| crystal | symmetry | measured | functional | volume [Å³/atom] |
|---|---|---|---|---|
| trigonal Mg3As2 | - | Mg3As2 (Pn-3m): volume 22.70 Å³/atom (diffraction) | WC | 21.1 |
| RuCoZnSi | F-43m | - | SevenNet-l3i5 (machine-learned potential) | 12.3 |